First-principles data

r2SCAN+rVV10 predicts that tetragonal FeCo8 (I4/mmm, tetragonal) has an atomic volume of 11.0 Å^3/atom. HSE06 predicts that KAg3Ga20S32 (I-42m) has an atomic volume of 22.9 Å^3/atom. r2SCAN+U+rVV10 gives Cs4Cu3F10 (C2/m) an atomic volume of 17.7 Å^3/atom. In experiments on Cs4Cu3F10 (P-1), the volume is 18.43 Å³/atom (diffraction). r2SCAN predicts that pyrochlore dysprosium stannate has an atomic volume of 12.7 Å^3/atom.